{"compound": "iridium silicide (Ir2Si)", "space_group": "Pnma", "method": "rev-vdW-DF2", "V/N [Å3/atom]": 14}
{"compound": "skutterudite RhP3", "method": "rev-vdW-DF2", "V/N [Å3/atom]": 16}
{"compound": "tungsten chloride (WCl2)", "space_group": "Cmce", "method": "rev-vdW-DF2", "V/N [Å3/atom]": 25}
{"compound": "α-AlH3", "method": "rev-vdW-DF2", "V/N [Å3/atom]": 8, "measured": "AlH3 (Pnnm): volume 9.52 Å³/atom (293 K, diffraction)"}
{"compound": "tolbachite (CuCl2)", "space_group": "C2/m", "method": "rev-vdW-DF2", "remark": "open d shells are described poorly without a U", "V/N [Å3/atom]": 22, "measured": "volume 21.92 Å³/atom (diffraction)"}
{"compound": "iridium silicide (Ir3Si5)", "space_group": "P2_1/c", "method": "rev-vdW-DF2", "V/N [Å3/atom]": 15}
{"compound": "palladium phosphide (PdP3)", "space_group": "Im-3", "method": "rev-vdW-DF2", "V/N [Å3/atom]": 17}
{"compound": "tantalum iodide (TaI5)", "space_group": "Pnma", "method": "rev-vdW-DF2", "V/N [Å3/atom]": 39}
{"compound": "Sc3P2", "space_group": "Pnma", "method": "rev-vdW-DF2", "V/N [Å3/atom]": 19}
{"compound": "beta-TiCl3", "space_group": "P63/mcm", "method": "rev-vdW-DF2", "remark": "has imaginary modes; open d shells are described poorly without a U", "V/N [Å3/atom]": 24, "measured": "volume 24.77 Å³/atom (diffraction)"}
{"compound": "zirconium bromide (ZrBr4)", "space_group": "P2/c", "method": "rev-vdW-DF2", "remark": "has imaginary modes", "V/N [Å3/atom]": 33}
{"compound": "titanium phosphide (Ti7P4)", "space_group": "C2/m", "method": "rev-vdW-DF2", "V/N [Å3/atom]": 15}
{"compound": "L12 TiZn3", "space_group": "Pm-3m", "method": "rev-vdW-DF2", "V/N [Å3/atom]": 15, "measured": "volume 15.20 Å³/atom (diffraction)"}
{"compound": "B20 PtAl", "space_group": "P213", "method": "rev-vdW-DF2", "V/N [Å3/atom]": 15}
{"compound": "titanium bromide (TiBr2)", "space_group": "P-3m1", "method": "rev-vdW-DF2", "remark": "has imaginary modes; open d shells are described poorly without a U", "V/N [Å3/atom]": 23}
{"compound": "boron carbide (B13C2)", "method": "rev-vdW-DF2", "V/N [Å3/atom]": 7}
{"compound": "molybdenum carbide (Mo2C)", "space_group": "Pbcn", "method": "rev-vdW-DF2", "V/N [Å3/atom]": 12}
{"compound": "hafnium phosphide (Hf3P2)", "space_group": "Pnma", "method": "rev-vdW-DF2", "V/N [Å3/atom]": 18, "measured": "volume 17.84 Å³/atom (293 K, diffraction)"}
{"compound": "Rh2O3(II)", "method": "rev-vdW-DF2", "V/N [Å3/atom]": 10}